Computed values

1. hexagonal CaNi$_{2}$ (#194): r2SCAN ρ 5.75 g/cm³, E$_{compound}$ − E$_{competing}$ phases 26 meV atom⁻¹, E$_{coh}$ per atom 3.89 eV per atom, Fermi-level density of states 0.74 per eV per atom
2. tetragonal BaN$_{8}$Na$_{2}$V$_{4}$ (#99): r2SCAN ρ 3.75 g/cm³, E$_{compound}$ − E$_{competing}$ phases 73 meV atom⁻¹, E$_{coh}$ per atom 5.02 eV per atom
3. 4H polytype of SiC containing 10^17.5 Al dopant atoms/cm³ after growth at 1950 °C in a 10^−1 bar hydrogen ambient with anion share 0.5: r²SCAN (remark: hydrogen from H2 or its compound with the anion, whichever gives it the lower chemical potential) log10 hole carrier concentration (cm-3) 17.09, common logarithm of the compensating charge per cubic centimetre 13.42, dopant chemical potential relative to saturation -1.90 eV
4. hexagonal LiPt (#194): PBE mean atomic volume 13.9 A^3/atom; vs measured: LiPt (P-6m2): volume = 13.62 Å³/atom (diffraction)
5. alpha-AlHO$_{2}$: r2SCAN mean atomic volume 7.4 A^3/atom; vs measured: volume = 7.38 Å³/atom (diffraction)
6. Ca3Sn4Se7 (I4/mmm): r²SCAN+rVV10 ΔE$_{f}$ -1.24 eV per atom
7. tetragonal S$_{4}$Zr$_{3}$ (#139): r²SCAN+rVV10 ΔE$_{f}$ -1.82 eV per atom
8. trigonal Re$_{4}$YZr (#164): PBE mean atomic volume 18.2 A^3/atom
9. rhombohedral C$_{5}$Hf$_{6}$Hg$_{4}$ (#166): r²SCAN, for its lowest face surface energy 0.50 J/m², work function 4.41 eV
10. Tl4SiO4 (I-4), (110) surface: HSE06, with the vacuum from r²SCAN ionization energy (HSE06) 5.36 eV, E$_{vac}$ − E$_{C}$ (HSE06) 2.39 eV
11. monoclinic FNpO$_{3}$ (#8): r²SCAN+rVV10 magnetic moment 0.00 μ_B/atom
12. NpGeS (Pmmn): r2SCAN (remark: the magnetic order is undecided) largest atomic magnetic moment 3.50 Bohr magnetons, saturation magnetization 0.00 T, magnitude of the spin polarization at the Fermi level 0.0 %, energy change from FM to the most stable non-FM ordering -2 meV per magnetic atom
13. tetragonal B$_{2}$KOs$_{2}$ (#139): r2SCAN magnetic moment 0.00 μ_B/atom
14. Cs2Pb2S3 (I213): r2SCAN ρ 4.31 g/cm³, E$_{compound}$ − E$_{competing}$ phases 16 meV atom⁻¹, E$_{coh}$ per atom 3.21 eV per atom
15. cubic BaPtSbSr (#216): r²SCAN+rVV10 mean atomic volume 30.3 A^3/atom
16. tetragonal BiGa$_{4}$Ir$_{5}$ (#123), NSP calculation: r2SCAN ΔE$_{f}$ -0.23 eV per atom
17. rutile (O$_{2}$Ti): r2SCAN (remark: no self-trapped carrier was found) hole self-trapping energy 0.00 eV
18. Na2Ru3Rh3P5 (I-4m2): r²SCAN+rVV10 ρ 6.94 g/cm³, E$_{coh}$ per atom 5.14 eV per atom, Fermi-level density of states 0.316 per eV per atom
19. TmZrSb (I4/mmm), (001) surface: RPBE N adsorption energy (RPBE) 0.23 eV
20. hexagonal CuSr (#194): PBE magnetic moment 0.00 μ_B/atom
21. rhombohedral FeLa$_{2}$LiO$_{6}$ (#148): r²SCAN+U magnetic moment 0.00 μ_B/atom
22. TiCl (R-3m): r²SCAN+rVV10 ΔE$_{f}$ -1.46 eV per atom
23. trigonal IrLiSe2 (P-3m1): r²SCAN+rVV10 ρ 8.32 g/cm³, E$_{compound}$ − E$_{competing}$ phases 19 meV atom⁻¹, E$_{coh}$ per atom 4.40 eV per atom
24. tetragonal Cl$_{4}$K$_{2}$Mg (#139): r²SCAN+rVV10 magnetic moment 0.00 μ_B/atom
25. tetragonal AuIr$_{2}$Rh$_{7}$ (#123): r2SCAN mean atomic volume 14.2 A^3/atom
26. triclinic ordered ReTe$_{0.75}$Se$_{1.25}$ (#1): HSE06 theoretical band gap E$_{g}$ 1.36 eV
27. cubic BaIrP(110) (#198): r²SCAN+rVV10 workfunction 1.98 eV
28. Si: silicon with 1 Al, 1 Si and 1 H added, in charge state +2, structure 6f1d16: PBEsol total energy change from the initial state -0.50 eV
29. NbNi6Al (Fm-3m): r2SCAN magnetic moment 0.00 μ_B/atom
30. monoclinic Ca$_{2}$PtY (#14): r2SCAN ρ 4.89 g/cm³, E$_{coh}$ per atom 4.16 eV per atom, Fermi-level density of states 0.881 per eV per atom
31. rhombohedral Na$_{2}$O$_{6}$SiTe (#146): HSE06 theoretical band gap E$_{g}$ 5.26 eV
32. rhombohedral BrClNb (#148): HSE06+D3 theoretical band gap E$_{g}$ 0.64 eV